When LaYNi10 [Pmmm] is calculated with DFT-r2SCAN, the volume per atom is 14 Å^3/atom.
When Sr2BiAmO6 [P21/c] is calculated with DFT-r2SCAN, the volume per atom is 16 Å^3/atom.
When BaSrCuGe2Si [Fmmm] is calculated with DFT-r2SCAN, the volume per atom is 25 Å^3/atom.
When Tl3Zn2F7 [I4/mmm] is calculated with DFT-r2SCAN, the volume per atom is 16 Å^3/atom.
We ran DFT-r2SCAN on Sr2CaPt4Sb3 [P-4m2] and found that its volume per atom is 24 Å^3/atom.
We ran DFT-r2SCAN on Sc2MnFe3 [P63/mmc] and found that its volume per atom is 15 Å^3/atom.
As measured, Ga4HCl6 (Pmn21) has a volume of 24.18 Å³/atom (150 K, diffraction). We ran r²SCAN+rVV10 on Ga4HCl6 [Pmn21] and found that its volume per atom is 24 Å^3/atom.
When Nd2(CO3)3 [I213] is calculated with DFT-r2SCAN, the volume per atom is 15 Å^3/atom.